Simulation summary

In experiments on CsAg3S2 (C2/m), the volume is 24.09 Å³/atom (diffraction). Calculations on CsAg$_3$S$_2$ (space group C2/m, no. 12) with r²SCAN yield a V/N of 24.4 Å3/atom.